Computed values

compound  space group  case  functional  remark  result  experimental value
C15 MgCu2  -  -  LDA (VWN)  -  density of states within about 0.4 eV of the Fermi level 0.405 states/eV per atom  -
(0001) hexagonal WSi2 surface  P6222  4.4 Å film  HSE06  -  computed band gap 0.00 eV  WSi2 (hexagonal, P6222): band gap 0.4 eV (film, from temperature dependence of resistivity, resistivity versus temperature)
Al2AsI  Cm  -  r²SCAN+rVV10  -  computed band gap 0.00 eV  -
ZrO2  P42/nmc  bismuth-for-zirconium substitution, 1 in 8  PBE  -  net spin moment of the cell 0.999 μB; largest spin moment on one atom 0.169 μB  -
NbSi2C3  P3m1  -  MACE-MPA-0 (machine-learned potential)  -  lowest optical phonon at the zone centre (negative if imaginary) 120.8 cm⁻¹  -
SD-Li2PNO2  -  -  r2SCAN  -  lattice constant a 9.014 Å; lattice constant b 5.384 Å; lattice constant c 4.701 Å  a = 9.069, b = 5.4, c = 4.686 Å (powder X-ray diffraction, on the paper's own axes)
Li2TaNbO6  R3  neutral tantalum-on-lithium antisite (site 1 of 2), 40-atom cell  LDA  -  computed widest gap near the Fermi level 2.838 eV; computed gap between filled and empty levels 0.000 eV  -
Al2PAs  Pm  carbon-for-phosphorus substitution (site 2 of 3), 16.7% C  rSCAN  -  computed widest gap near the Fermi level 1.265 eV; computed gap between filled and empty levels 0.000 eV  -
(11-20) wurtzite CdSe surface  P63mc  6.4 Å film  HSE06@PBE  -  computed band gap 2.57 eV  bulk CdSe (hexagonal, P63mc): band gap 1.74 eV
HfMoN2O2  C2/m  (001) surface, 13.0 Å film  WC  doubtful: it includes the strain energy of another functional's geometry  surface energy 0.61 J/m2  -
(10-10) wurtzite AlAs surface  -  10.5 Å film  PBE  -  surface energy 0.62 J/m2  -
2H-BaMnO3  P63/mmc  -  PBE  not the ground state  energy of formation -2.27 eV/atom  -
LiBeAs  -  (100) film, about 9 Å thick (on the ordered crystal's own axes)  PBE  -  ionization energy 4.23 eV  -
CsCl-type CsBr  -  -  HSE06  -  computed widest gap near the Fermi level 5.837 eV; computed gap between filled and empty levels 5.837 eV  band gap 7.3 eV (CsCl type, mostly low-temperature values)
AlCu  R-3m  -  PET-OMat-S (machine-learned potential)  -  energy of formation -0.13 eV/atom  AlCu (C2/m): formation enthalpy -9.8 kcal/mol (298 K)
Sn4Se3S5  Cm  two-dimensional (2D) nanosheet, 2 layers  HSE06  -  computed smallest direct gap 1.724 eV  bulk SnS1.25Se0.75 (alloy, P-3m1): optical gap 1.71 eV (300 K, piezoreflectance)
NaBaGa3P4  P-43m  -  LDA  doubtful  density of states within about 0.4 eV of the Fermi level 0.198 states/eV per atom  -
K2Al2ZrO6  R-3m  -  MACE-MPA-0 (machine-learned potential)  -  energy of formation -2.69 eV/atom  -
CdHg2S3  Cmc21  -  r2SCAN  -  hole mass (harmonic mean over directions) 0.161 m_e; energy of mixing from CdS and HgS in the P63mc structure 2.940 meV/atom  -
(1 1 0) B1 MgO surface  -  4.5 Å film  PBEsol+D3(BJ)  -  computed smallest direct gap 1.224 eV  bulk MgO (rock-salt, Fm-3m): band gap 8.0 eV (approximate value)
Pb2SSe  R-3m  (11-20) surface, 8.5 Å film  HSE06@PBE  -  computed smallest direct gap 1.761 eV  bulk PbS0.5Se0.5 (alloy, Fm-3m): band gap 0.33 eV (300 K)
NbWS4  Cm  sheet, 1 layer  optB86b-vdW  -  density of states within about 0.2 eV of the Fermi level 0.494 states/eV per atom  -
4H-Ge  -  neutral lattice vacancy (site 1 of 2), 32-atom cell, from the pure elements  PBE  -  defect formation energy 2.14 eV  -
WMoS2Te2  P3m1  neutral molybdenum-on-tungsten antisite, 24-atom cell, from the pure elements  PBE+D3(BJ)  -  defect formation energy -0.43 eV  -
(0001) ReRu3 surface  P63/mmc  8.7 Å film  PBE  -  surface energy 2.75 J/m2  -
Li2CdMn3O8  R-3m  -  LDA+U  -  largest spin moment on one atom 2.966 μB  -
BN  Fmm2  sheet, 5 layers  rev-vdW-DF2  -  hole mass (harmonic mean over directions) 0.928 m_e  -
TiHfCN  P4/mmm  -  PBE  -  lattice constant a 3.184 Å; lattice constant c 4.413 Å; density 9.367 g/cm³; mean distance to the nearest neighbour 2.206 Å; shortest distance between two atoms 2.206 Å  -
(1 0 0) Mn2Al5 surface  P4/mbm  4.4 Å film  PBE  -  net moment 0.75 μB/atom  -
Be2Zn4S3Se3  Cm  -  PBE  -  mean electron mass 0.18 m_e  -
In5GaPSbAs4  Cm  -  SevenNet-l3i5 (machine-learned potential)  -  shear modulus (Hill average) 21.82 GPa; Young's modulus (Hill average) 56.73 GPa; highest zone-centre vibration of the computed cell 305.9 cm⁻¹; energy of mixing from In5GaPSb5 and In5GaPAs5 in the Cm structure 9.638 meV/atom  -
PdPt5Ge3  Amm2  -  LDA  -  density of states within about 0.2 eV of the Fermi level 0.214 states/eV per atom  -